DFT results

PBE0 run on orthorhombic silver niobate (#57) finished: computed band gap = 4.11 eV [observed: optical gap 2.8 eV (roughly, at an unstated temperature, by optical absorption, on a polycrystal)]
r2SCAN0 run on monoclinic Sr2CaWO6 finished: computed band gap = 5.79 eV [observed: band gap 3.51 eV (double perovskite, powder, optical gap quoted from earlier work)]
HSEsol run on triclinic LiSrAl3N4 (strontium lithium nitridoaluminate) (#2) finished: computed band gap = 4.03 eV [observed: optical gap 4.7 eV]
PBE0 run on cesium silver indium chloride double perovskite finished: computed band gap = 3.29 eV
HSEsol run on monoclinic TaCl4 (tantalum tetrachloride) (#12) finished: computed band gap = 2.19 eV
revPBE run on tetragonal Tl2TeBr6 (#128) (remark: it relaxed far from the starting structure) finished: computed band gap = 2.43 eV [observed: optical gap 2.06 eV (optical)]
HSE06 run on orpiment (arsenic(III) sulfide) (remark: it relaxed far from the starting structure) finished: computed band gap = 3.10 eV [observed: band gap 2.7 eV (monoclinic alpha (orpiment), optical absorption)]
HSE06 run on orthorhombic CoB (cobalt monoboride) (#62) finished: computed band gap = 0.08 eV [observed: band gap 0 eV (a metal, no gap)]
PBE0 run on Na2Ga2GeS6 (Fdd2), on the r2SCAN structure finished: computed band gap = 4.56 eV [observed: band gap 3.29 eV (orthorhombic)]
B3LYP run on rhombohedral NaInO2 (sodium indate) (#166), at the r2SCAN geometry finished: computed band gap = 3.92 eV [observed: band gap 3.9 eV (powder)]
B3LYP run on alpha-calcium tetraborate finished: computed band gap = 7.64 eV
LDA run on β-NaFeO2-type zinc germanium nitride finished: computed band gap = 2.06 eV [observed: band gap 3.4 eV (photoluminescence)]